Calculations on ZnSc₂Hf in No. 123 with GGA-PBEsol yield an energy of formation of -0.2 eV per atom. With PET-MAD-S 1.6 (machine-learned potential), we obtain for ScZrSi2As2 in P4mm a volume of 18 Å³ per atom. Calculations on SrCa₂S₃ in No. 164 with optB88-vdW yield a volume of 25 Å³ per atom. With r²SCAN, we obtain for RbCa2Cl5 in Immm (+3.6% shear strain between [010] and [100]) (remark: without LO-TO splitting) a top optical phonon of 256 cm⁻¹. Calculations on Ag₂Au₂Al in No. 12 with PET-OMAD-S (machine-learned potential) yield a volume of 16 Å³ per atom. With HSE, we obtain for ZrNi₂Si₂ in No. 69 a computed band gap of 0.0 eV. Calculations on TlBiCl₆ in No. 149 with r²SCAN+D3(BJ) yield a hole mass (harmonic mean over directions) of 1.677 m_e. With r²SCAN, we obtain for InGa₅Sb₆ in No. 146 (+2% equibiaxial strain in (0001)) a lowest optical phonon at the zone centre (negative if imaginary) of 39.96 cm⁻¹. Calculations on Sn₄Pb₂SiC in No. 82 with r²SCAN yield a density of 6.774 g/cm³, a mean distance to the nearest neighbour of 2.455 Å, a lattice constant a of 6.197 Å, a lattice constant c of 11.86 Å, a mean distance from Si to its 4 nearest neighbours of 2.626 Å and a mean distance from C to its 4 nearest neighbours of 2.237 Å. With MACE-MPA-0+D3(BJ) (machine-learned potential), we obtain for BaSr₂Ga₄O₉ in No. 155 a volume of 13 Å³ per atom. Calculations on V2In in I4/mmm (on the lattice of V2Al) with GGA-PBEsol yield a density of states within about 0.2 eV of the Fermi level of 0.698 states/eV per atom and a mean Fermi velocity of 3.394 10⁵ m/s. Calculations on BaScCuS₃ in No. 63 with GGA-PBEsol (remark: without LO-TO splitting) yield a top optical phonon of 314 cm⁻¹. With HSE, we obtain for AgZnAlS₃ in No. 8 (remark: without LO-TO splitting) a top optical phonon of 480 cm⁻¹. Calculations on ZnAs in Pbca with r²SCAN yield a lattice constant a of 5.674 Å, a lattice constant b of 7.244 Å, a lattice constant c of 7.559 Å, a density of 5.998 g/cm³, a mean distance to the nearest neighbour of 2.447 Å and a shortest distance from As to its first shell of neighbours of 2.426 Å. Experiment gives ZnAs (Pbca) a = 5.673, b = 7.275, c = 7.557 Å (300 K, diffraction, on the paper's own axes). Calculations on CuAu₂AgIn in No. 156 with DFT-LDA yield a volume of 18 Å³ per atom. Calculations on Cd2Al2O5 in R3m with HSE yield a computed band gap of 1.9 eV. With HISS, we obtain for Zn₂OS in No. 59 a computed band gap of 2.9 eV. When ZnO0.5S0.5 (alloy) is measured, the band gap is 2.6 eV (films by pulsed laser deposition and ALD). With GGA-PBEsol, we obtain for CaCu2P2 in P-3m1 an elastic constant C33 of 107.2 GPa, an elastic constant C44 of 41.70 GPa, a Drude plasma energy (mean over directions) of 4.724 eV, a Drude plasma energy (in the basal plane) of 5.193 eV, a Drude plasma energy (along c) of 3.609 eV and a resistivity times mean free path, ρλ (mean over directions) of 10.66 10⁻¹⁶ Ω m². With PET-MAD-S 1.6 (machine-learned potential), we obtain for Hf4CN2 in I-4m2 a lowest optical phonon at the zone centre (negative if imaginary) of 127.2 cm⁻¹. With rVV10, we obtain for CaO₄ in No. 10 a lattice constant a of 3.253 Å, a lattice constant b of 3.246 Å, a density of 2.693 g/cm³, a mean distance to the nearest neighbour of 1.588 Å and a β of the conventional cell of 96.58 °. Calculations on LuCd₂ in No. 191 with BEEF-vdW yield a volume of 24 Å³ per atom. Calculations on CaLaTi₂O₆ in No. 155 with r²SCAN yield a lattice constant a of 5.518 Å, a lattice constant c of 13.37 Å, a density of 5.238 g/cm³ and a mean distance to the nearest neighbour of 2.062 Å. With PET-OMat-S (machine-learned potential), we obtain for CaInVF₆ in No. 149 (uniaxially strained by -1.5% along [0001]) a lowest optical phonon at the zone centre (negative if imaginary) of 59.83 cm⁻¹. With r²SCAN, we obtain for Cs₃AgAuI in No. 139 a mean electron mass of 0.37 electron masses.